compound	symmetry	case	observed	theory	remark	highest-frequency Γ mode without LO–TO splitting [cm-1]
monoclinic HfTa$_{5}$C$_{3}$Si$_{3}$	No. 8	-	-	SevenNet-0 (machine-learned potential)	without LO-TO splitting	630
tetragonal MoNi	No. 123	-	-	DFT-PBE	without LO-TO splitting	234
orthorhombic ordered Ge$_{0.25}$Si$_{0.75}$	No. 42	-1% [001] uniaxial strain	Ge0.25Si0.75 (diamond-type random alloy, Fd-3m): highest zone-centre phonon = 502 cm⁻¹ (film, 300 K, Raman scattering)	DFT-PBEsol	without LO-TO splitting	502
Sc2Ti2Se7	C2/m	-	-	MACE-MPA-0 (machine-learned potential)	without LO-TO splitting	255